DFT results

LiTl2AgF8 (space group P-1) by r2SCAN shifted to the HSE06 gap → refractive index in the long-wavelength limit 1.81, optical dielectric constant 3.27, refractive index at a wavelength of 589 nm 1.65, optical anisotropy Δn in the long-wavelength limit 0.157, birefringence (λ = 589 nm) 0.363, direct absorption onset at α = 1 μm⁻¹ 1.38 eV
orthorhombic B2RuSc (space group Pnma) by r²SCAN → EFG V_zz (Sc) 1.44 ×10²¹ V/m², asymmetry parameter η of the Sc EFG tensor 0.87, modulus of the scandium nuclear quadrupole coupling e²Qq/h 7.65 MHz, highest-frequency Sc NQR line 1.50 MHz, EFG V_zz (Ru) 5.94 ×10²¹ V/m², asymmetry parameter η of the Ru EFG tensor 0.68
orthorhombic O8SnTaV2 (space group Cmmm) by r2SCAN+U → Sn 5s partial density of states at the Fermi level per eV per Sn atom 0.010, Sn 5p partial density of states at the Fermi level per eV per Sn atom 0.019, Ta 5d partial density of states at the Fermi level per eV per Ta atom 0.036, V 3d partial density of states at the Fermi level per eV per V atom 0.58, O 2p partial density of states at the Fermi level per eV per O atom 0.041
rhombohedral PbS8Ti4 (space group R-3m) by r²SCAN → plasma energy ħω_p 2.12 eV, square root of the mean-square Fermi velocity 2.86 ×10⁵ m/s, ρ·λ 32.7 ×10⁻¹⁶ Ω m², lowest Drude plasma frequency 0.54 eV, maximum plasma energy ħω_p 2.57 eV, figure of merit ρλ along the optimal transport axis 22.3 ×10⁻¹⁶ Ω m²
YNiGeSi (space group Cmcm) by r²SCAN → elastic stiffness constant C11 185 GPa, elastic stiffness constant C12 80.4 GPa, elastic stiffness constant C13 61.9 GPa, elastic stiffness constant C22 196 GPa, elastic stiffness constant C23 106 GPa, elastic stiffness constant C33 208 GPa
orthorhombic Ag8Ca3Ga3 (space group Immm) by r²SCAN → ε′(633 nm) -17, Im(ε) at 633 nm 12
tetragonal HfMo2Ta (space group P4/mmm) by r²SCAN → average QTAIM atomic volume of Hf 14.6 Å3, average QTAIM atomic volume of Ta 15.8 Å3, average QTAIM atomic volume of Mo 19.5 Å3
hexagonal AsPRb2Zn2 (space group P-6m2) by r2SCAN+rVV10 → electron effective mass in the ab plane 0.12 mₑ, electron effective mass along c 0.27 mₑ
rhombohedral Ni2SiSr2 (space group R-3m) by r2SCAN+rVV10 → imaginary part of the dielectric constant due to interband transitions at 3 eV 5.7, imaginary part of the dielectric constant due to interband transitions at 5 eV 4.0
monoclinic B5Ba2Ru3 (space group C2) by r²SCAN → ρ × λ (worst axis) 56.2 ×10⁻¹⁶ Ω m²
orthorhombic AsFr3Tl (space group Cmcm) by r2SCAN+rVV10 → lightness (L*) 58, CIELAB a* 3, b* coordinate in CIELAB colour space -8, C* value in CIELAB color space 8
monoclinic Cr4Cs2O13 (space group P21/c) by r²SCAN → mean atomic volume 18.1 Å³/atom; vs experiment: volume = 18.00 Å³/atom (293 K, diffraction)